YCuGe (P63mc) by MACE-MPA-0 (machine-learned potential) (remark: without LO-TO splitting) → highest Γ-point phonon frequency 215 cm^-1
WPt5 (P-62m), [1-100] axis strained by +3%, remaining dimensions unchanged by SevenNet-0 (machine-learned potential) (remark: without LO-TO splitting) → highest Γ-point phonon frequency 117 cm^-1
AlN (F-43m) by DFT (r2SCAN) (remark: without LO-TO splitting) → highest Γ-point phonon frequency 664 cm^-1 [measured: AlN (F-43m): highest zone-centre phonon = 646 cm⁻¹ (film, infrared spectroscopic ellipsometry)]
Lu4N2S2Se (C2/m) by PET-OMat-S (machine-learned potential) (remark: without LO-TO splitting) → highest Γ-point phonon frequency 675 cm^-1
Sr3Se2Te (P-3m1) by PET-OMat-S+D3(BJ) (machine-learned potential) (remark: without LO-TO splitting) → highest Γ-point phonon frequency 178 cm^-1
PtCu2Al (I-4m2) by DFT-PBEsol (remark: without LO-TO splitting) → highest Γ-point phonon frequency 291 cm^-1
AuNiIn (F-43m), on the lattice of AuAgIn by DFT (r2SCAN) (remark: without LO-TO splitting) → highest Γ-point phonon frequency 121 cm^-1
Pt5Al (Cmmm) by PET-OMAD-S (machine-learned potential) (remark: without LO-TO splitting) → highest Γ-point phonon frequency 256 cm^-1
Pb2CdSnS4 (R3m) by DFT-PBEsol (remark: without LO-TO splitting) → highest Γ-point phonon frequency 240 cm^-1
KAlSeTe (I2_12_12_1), uniaxial strain ∥ [010]: +1.2% by DFT-PBEsol (remark: without LO-TO splitting) → highest Γ-point phonon frequency 371 cm^-1
ZnInF6 (R-3), +5.4% shear strain between [0001] and [1-100] by DFT-PBEsol (remark: without LO-TO splitting) → highest Γ-point phonon frequency 537 cm^-1
RaAuSeF (P4/nmm), on the lattice of RaAuSF by DFT (r2SCAN) (remark: without LO-TO splitting) → highest Γ-point phonon frequency 270 cm^-1
Ge3C (R-3m), (0001) plane strained biaxially by +2.4%, remaining dimensions unchanged by MACE-MPA-0 (machine-learned potential) (remark: without LO-TO splitting) → highest Γ-point phonon frequency 483 cm^-1
Zn3Ga3Si2TaO14 (P321) by DFT-PBEsol (remark: without LO-TO splitting) → highest Γ-point phonon frequency 994 cm^-1
Ge3S2Se4 (P-3m1) by vdW-DF2 (remark: without LO-TO splitting) → highest Γ-point phonon frequency 304 cm^-1
In5As4Sb (R3m) by GAM (remark: without LO-TO splitting) → highest Γ-point phonon frequency 196 cm^-1